Computed values

[r²SCAN] chalcopyrite-type ZnSiP₂: calculated energy band gap = 1.6 eV; vs measured: band gap = 2.05 eV (chalcopyrite, single crystal, 298 K, approximate value)
[strained cells' levels (r²SCAN, without spin-orbit coupling)] MgCd₂ZnSb₄ in #7, temperature: 600, bands: hse06, carriers: electrons, doping: 19: CBM deformation potential E_def = 1.2 eV
[r²SCAN] SrNd₂B₁₅H₂ in #139: incompressibility = 127 GPa
[Boltzmann equation in r²SCAN+rVV10] Ba₂CaSb₂ in #62, temperature: 300: mean phonon thermal conductivity κph at 300 K calculated using r2SCAN with van der Waals corrections = 0.52 W/m-K, r2SCAN BTE phonon thermal conductivity κph in the direction of poorest heat conduction at 300 K = 0.38 W/m-K, κph anisotropy ratio (max/min, 300 K, r2SCAN-BTE) = 1.80, r2SCAN Boltzmann-equation mean phonon linewidth relative to frequency at 300 K = 3.90 %, fraction of the phonon thermal conductivity carried by interband tunneling at 300 K (r2SCAN BTE) = 27.00 %
[r²SCANh] MgZnIn4Ge2N8 in Pm: static k value = 11
[r²SCAN] (112̄0) Ca₂Cu₃Zn₈Al₆ surface in #166: γ_surf = 1.1 J/m^2
[r²SCANh] Zn₁₀GeSi₈As₁₆Te₄ in #82: calculated lowest direct bandgap = 1.91 eV, calculated band gap in the presence of spin-orbit coupling = 1.65 eV, calculated density = 4.98 g/cm^3, E_compound − E_competing phases = 33 meV atom⁻¹
[r²SCAN] Hf₂Zr₆Ta₂O₂₁ in #46: mean atomic volume = 11 Å^3/atom
[r²SCAN] Ni₄Be₄P in #160: incompressibility = 180 GPa
[strained cells' levels (r²SCAN, without spin-orbit coupling)] AuSbTe in #19: hole deformation potential = 3.1 eV
[r²SCAN+rVV10] FeSeS in #31: mean atomic volume = 15 Å^3/atom
[r²SCAN] BiScGaO₄ in #166: incompressibility = 160 GPa
[r²SCAN+rVV10] wurtzite AlAs in #186: mean atomic volume = 23 Å^3/atom; vs measured: AlAs (F-43m): volume = 22.67 Å³/atom (diffraction)
[r²SCAN+rVV10] (4 1 1) CF₄ surface in #217: γ_surf = 0.1 J/m^2
[r²SCAN] PdAl2 in Fm-3m, spin-orbit: if heavy: r2SCAN logarithmically averaged phonon energy ħω_log, with the spin-orbit coupling correction if any = 17.8 meV, r2SCAN London penetration depth λL in the clean limit, including any SOC correction = 27 nm, ξ_clean (r²SCAN, incl. spin-orbit coupling correction, if any) = 2788 nm, λ × mean-squared phonon energy from r2SCAN (SOC correction included, if any) = 239 meV²
[HSE06, intrinsic part, bands filled at 300 K] NaAu₂Tl in #51: intrinsic spin Hall conductivity calculated with HSE06 = 274 ħ/e S/cm, HSE06 spin Hall conductivity with spin polarization parallel to the spin current = 407 ħ/e S/cm
[r²SCAN] Nb₈InSb in #83: magnetic moment per atom = 0.0 μB/atom
[r²SCAN] LuMgScHfO₆ in #4: ΔHf = -3.6 eV per atom
[r²SCAN] MnPtSb in F-43m: mean atomic volume = 20 Å^3/atom; vs measured: volume = 19.81 Å³/atom (diffraction)
[r²SCAN+U] VO₂F in #9: magnetic moment per atom = 0.0 μB/atom
[r²SCAN] SrZn₂As₂ in #164, temperature: 300: c-axis κ_lat at 300 K from first-principles Boltzmann transport (r²SCAN) = 3.28 W/m-K
[HSE06 with independent particles] BiRuF6 in R-3: electronic dielectric constant ε∞ (HSE06, IPA) = 2.88, HSE06 absorption coefficient at 193 nm = 25.92 per μm
[r²SCAN] MgSn(BO₃)₂ in #148: calculated lowest direct bandgap = 4.78 eV
[HSE] NaLuMg₆S₈ in #160: calculated lowest direct bandgap = 4.18 eV, calculated density = 2.76 g/cm^3, E_compound − E_competing phases = 21 meV atom⁻¹